Computed values

Cu3AsS4 [Pmn21], Sn on the Cu site (site 2 of 2), 1 out of 12 / r2SCAN meta-GGA / density of states N(E) averaged over approximately E_F ± 0.4 eV: 0.407 states/eV per atom
ZnWO4 (zinc tungsten oxide) [P2/c], Na on the W site, 1 out of 4 / r2SCAN meta-GGA / total spin magnetic moment of the cell: 5 μB / largest local spin magnetic moment μ_spin: 0.826 μB
ZrTe2 (zirconium(IV) telluride) [Cmc21] / HSE06+D3(BJ) / calculated VBM–CBM gap: 0.0 eV
VS (vanadium(II) sulfide) [P-6m2], Ti on the vanadium site, 1 out of 18 / DFT (PBEsol) / substitutional energy: -1.0 eV
Pd3In [P63/mmc], (0001) facet, 11.3 Å slab / DFT (PBEsol) (remark: doubtful) / density of states N(E) averaged over approximately E_F ± 0.2 eV: 0.798 states/eV per atom
Fe2PtPdNi2 [P4/mmm], (110) surface, 3.7 Å film / r2SCAN meta-GGA / WF: 4.8 eV
Sr3Ag8In3 [C2/m], neutral In-site vacancy (next to 6 Ag and 2 In), 28-atom host supercell / r2SCAN meta-GGA / avg. 1NN radial relaxation around the defect (+ outward, − inward): -0.009 angstrom / greatest distance moved by any host atom: 0.091 angstrom
Ir2Pt [Cmcm], (001) facet, 9.6 Å slab / DFT (PBEsol) / density of states N(E) averaged over approximately E_F ± 0.2 eV: 1.347 states/eV per atom
Hf3Co4Ge2Si2 [Immm] / r2SCAN meta-GGA / atomic volume: 14 Å^3/atom
Y4ScSe4 [I4/m] / r2SCAN meta-GGA / density of states N(E) averaged over approximately E_F ± 0.4 eV: 0.633 states/eV per atom
In10AlGaP12 [Cm] / HSE06 hybrid DFT / E_mix (ref. In5AlP6 and In5GaP6, both Pm): 0.148 meV atom⁻¹
LiCaAs [P4/nmm], (001) facet, 13.7 Å slab / HISS / IP: 3.0 eV
Rb2HgO2 [I4/mmm], (110) surface, 8.7 Å film / DFT (PBEsol) / electron affinity: 1.7 eV
LaCN2F [Cmcm], (100) facet, 3.8 Å slab / optPBE-vdW / electron affinity: 3.1 eV
MoNi4 [I4/m], (100) surface, 8.5 Å film / HSE06 hybrid DFT / calculated VBM–CBM gap: 0.0 eV [experiment: bulk MoNi4 (I4/m): band gap 0 eV (metallic, no gap)]
ZrNi2Sn [P63/mmc], (10-10) facet, 11.0 Å slab / DFT (PBEsol) / surface energy σ: 2.3 J/m²
Ta2VRh [P42/mmc], Sc substituting for Ta, 1 in 16 / DFT (PBEsol) / density of states N(E) averaged over approximately E_F ± 0.4 eV: 0.837 states/eV per atom
ScCu2Al3 [P6/mmm], neutral Cu vacancy, 36-atom cell, from the pure elements / HSE06 hybrid DFT (remark: doubtful: it includes the strain energy of another functional's geometry) / formation energy E_f: 0.7 eV
PtAu4Cu5 [P4/mmm], (101) facet, 11.0 Å slab / DFT-LDA (remark: doubtful: it includes the strain energy of another functional's geometry) / surface energy σ: 2.1 J/m²
CaNi2P2O8 [R-3] / WC / largest local spin magnetic moment μ_spin: 1.592 μB
TiGaF6 [R-3] / DFT (PBEsol) / density of states N(E) averaged over approximately E_F ± 0.4 eV: 0.480 states/eV per atom / spin polarization near the Fermi level: 97.44 % / largest local spin magnetic moment μ_spin: 0.758 μB
SnGe5 [Cmc21] / revTPSS (remark: doubtful: it includes the strain energy of another functional's geometry) / heat of formation: 0.0 eV atom⁻¹
Ti3Ir [Fm-3m], (110) facet, 4.4 Å slab / r2SCAN+SOC / surface energy σ: 2.0 J/m²
MnCo4 [I4/m], (110) facet, 7.7 Å slab / MEAM (force field) / surface energy σ: 2.0 J/m²